{"formula": "TaCu", "sg": "P21/m", "xc": "hybrid DFT (HSE06)", "remark": "without LO-TO splitting", "ω_max(Γ) [cm^-1]": 245}
{"formula": "ordered K0.5Na0.5SrCl3", "sg": "R3", "xc": "PET-OMat-S+D3(BJ) (machine-learned potential)", "atomic volume [Å³/atom]": 31}
{"formula": "CaLa2Ni4Ga2", "sg": "C2/m", "xc": "DFT-PBEsol", "atomic volume [Å³/atom]": 19}
{"formula": "CuS2O7", "sg": "P-1", "case": "at 9 GPa", "xc": "LDA+U", "calculated energy gap [eV]": 1.4}
{"formula": "MgCu2GeTe4", "sg": "Amm2", "xc": "DFT (r2SCAN)", "unit-cell edge length a [Å]": 4.401, "cell length b [Å]": 8.651, "unit-cell parameter c [Å]": 12.05, "volumetric mass density [g/cm³]": 5.319, "⟨d_NN⟩ [Å]": 2.591}
{"formula": "InTe", "sg": "C2/m", "xc": "PBEsol+D3(BJ)", "atomic volume [Å³/atom]": 32, "lab value": "InTe (Fm-3m): volume = 29.22 Å³/atom (diffraction)"}
{"formula": "ordered Ge0.5Si0.5O2", "sg": "P-421m", "case": "-0.8% biaxial strain parallel to (100)", "xc": "DFT-PBEsol", "unit-cell parameter c [Å]": 5.536, "volumetric mass density [g/cm³]": 5.330, "⟨d_NN⟩ [Å]": 1.788, "smallest first-neighbour distance of oxygen [Å]": 1.771, "distance from O to its farthest first-shell neighbor [Å]": 1.891, "strain component in the direction normal to (100) [%]": 0.829}
{"formula": "TaW2Cu", "sg": "Fm-3m", "xc": "EAM (force field)", "incompressibility [GPa]": 228}
{"formula": "chalcopyrite AgAlTe2", "case": "at p = 1.5 GPa", "xc": "hybrid DFT (HSE06)", "unit-cell edge length a [Å]": 6.317, "unit-cell parameter c [Å]": 11.97, "volumetric mass density [g/cm³]": 5.423, "⟨d_NN⟩ [Å]": 2.650, "smallest first-neighbour distance of aluminum [Å]": 2.608, "distance from Al to its farthest first-shell neighbor [Å]": 2.608, "lab value": "AgAlTe2 (chalcopyrite, I-42d) at ambient pressure: a = 6.309, c = 11.85 Å (298 K)"}
{"formula": "SiC2N4", "sg": "Pn-3m", "xc": "DD-PBE0", "median of the energy distribution of optical transitions [eV]": 9.794}
{"formula": "Ti4RuCu3", "sg": "Pmm2", "xc": "PET-OMat-S (machine-learned potential)", "arithmetic mean of the Voigt and Reuss shear moduli [GPa]": 55.12, "Young's modulus (Voigt–Reuss–Hill average) [GPa]": 145.2, "ν_VRH": 0.317, "aggregate compressional wave velocity V_P [km/s]": 5.465, "polycrystalline shear wave velocity [km/s]": 2.828, "Debye temperature (elastic) [K]": 386.1}
{"formula": "Cu2ZnGeS3Te", "sg": "P1", "case": "at p = 2 GPa", "xc": "PET-OMat-S+D3(BJ) (machine-learned potential)", "atomic volume [Å³/atom]": 20}
{"formula": "Y3As4", "sg": "I-43d", "xc": "PET-OMat-S (machine-learned potential)", "atomic volume [Å³/atom]": 23}
{"formula": "Fe2InN", "sg": "P63/mmc", "xc": "DFT (LDA)", "density of states within about 0.2 eV of the Fermi energy [states/eV per atom]": 0.649, "spin polarization near the Fermi level [%]": -17.58, "largest atomic spin magnetic moment [Bohr magnetons]": 0.785}
{"formula": "FePdSe4", "sg": "P21/c", "xc": "TASK", "density of states within about 0.4 eV of the Fermi energy [states/eV per atom]": 0.602}
{"formula": "L12 Cu3Al", "xc": "DFT-PBEsol", "atomic volume [Å³/atom]": 12}
{"formula": "Pd3Al", "sg": "I4/mmm", "xc": "hybrid DFT (HSE06)", "remark": "doubtful: it includes the strain energy of another functional's geometry", "energy difference ΔE with respect to the Pm-3m phase [meV atom⁻¹]": -17.29}
{"formula": "FeCo3Ni12", "sg": "P4/mmm", "xc": "v2-sregTM", "net spin moment [μB/atom]": 1.0}
{"formula": "CaBi2TiO6", "sg": "R3", "xc": "G0W0+BSE", "E_B of the lowest-lying direct exciton [eV]": 0.512, "energy of the first bright exciton [eV]": 3.868, "strong-absorption onset (α = 10 μm⁻¹) [eV]": 3.723, "reflectivity R(λ = 589 nm) [%]": 20.03, "refractive index at 589 nm": 2.620}
{"formula": "NbPt2SSe5", "sg": "P3m1", "xc": "rev-vdW-DF2", "density of states within about 0.2 eV of the Fermi energy [states/eV per atom]": 0.328}
{"formula": "HfTe2", "sg": "P63mc", "xc": "DFT (LDA)", "density of states within about 0.2 eV of the Fermi energy [states/eV per atom]": 0.283}
{"formula": "VPd5Te", "sg": "P4/mmm", "case": "uniaxial [001] strain of +1.5%, laterally clamped", "xc": "hybrid DFT (HSE06)", "net spin moment [μB/atom]": 0.0}
{"formula": "SrLaAgSe3", "sg": "C2/m", "xc": "hybrid DFT (HSE06)", "E_form [eV per atom]": -1.8}
{"formula": "Cs2GaH4F", "sg": "P4/mmm", "case": "lattice parameters set to Cs2AlH4F values", "xc": "DFT (r2SCAN)", "calculated energy gap [eV]": 1.4}
{"formula": "ScCu2Zn", "sg": "P4/mmm", "xc": "DFT-PBEsol", "atomic volume [Å³/atom]": 14}
{"formula": "Sn3Ge3Se5Te", "sg": "P4mm", "case": "+1.6% biaxial strain parallel to (001)", "xc": "AM05", "strain energy per atom [meV atom⁻¹]": 5.727, "average in-plane normal stress (+ tensile, − compressive) [GPa]": 2.215}
{"formula": "Sc8Ge4S", "sg": "R-3m", "case": "at p = 5 GPa", "xc": "DFT-PBEsol", "unit-cell edge length a [Å]": 6.811, "unit-cell parameter c [Å]": 19.15, "volumetric mass density [g/cm³]": 4.418, "⟨d_NN⟩ [Å]": 2.556, "mean S-site bond distance (CN = 6) [Å]": 2.439}
{"formula": "Sr2Au3Ag4", "sg": "Fmmm", "case": "+1.5% uniaxial deformation along [001]", "xc": "hybrid DFT (HSE06)", "atomic volume [Å³/atom]": 22}
{"formula": "CoPt3Al12", "sg": "P4/mmm", "case": "-0.75% biaxial strain parallel to (001)", "xc": "hybrid DFT (HSE06)", "calculated energy gap [eV]": 0.0}
{"formula": "Sb4GaN4As", "sg": "I-4m2", "xc": "DFT (r2SCAN)", "atomic volume [Å³/atom]": 18}
{"formula": "Zr2AlO", "sg": "P63/mmc", "xc": "DFT (r2SCAN)", "density of states within about 0.2 eV of the Fermi energy [states/eV per atom]": 0.568, "arithmetic mean of the Voigt and Reuss shear moduli [GPa]": 86.82, "Young's modulus (Voigt–Reuss–Hill average) [GPa]": 218.1, "elastic constant C11 [GPa]": 252.4, "elastic constant C12 [GPa]": 73.67, "elastic constant C13 [GPa]": 113.9}
{"formula": "SnSi2", "sg": "P6422", "xc": "DFT-PBEsol", "remark": "doubtful", "density of states within about 0.2 eV of the Fermi energy [states/eV per atom]": 0.532}